{"formula": "tetragonal WPdSi2 (tungsten palladium silicide)", "sg": "P4/mmm, no. 123", "xc": "DFT (PBEsol)", "Debye temperature from elastic constants [K]": 270.6}
{"formula": "Mg2GeZn2O5", "sg": "R3m", "xc": "HSE06 hybrid DFT", "calculated VBM–CBM gap [eV]": 1.34}
{"formula": "rock-salt sodium bromide", "sg": "Fm-3m, no. 225", "xc": "PET-OMAD-S+D3(BJ) (machine-learned potential)", "volume [Å³ per atom]": 24.5, "experimental value": "volume 26.65 Å³/atom (305 K, diffraction)"}
{"formula": "trigonal NiCu2 intermetallic", "sg": "P-3m1, no. 164", "case": "+2.25% uniaxial strain along [11-20]", "xc": "CHGNet 0.3.0 (machine-learned potential)", "remark": "without LO-TO splitting", "ω_max(Γ) [1/cm]": 204}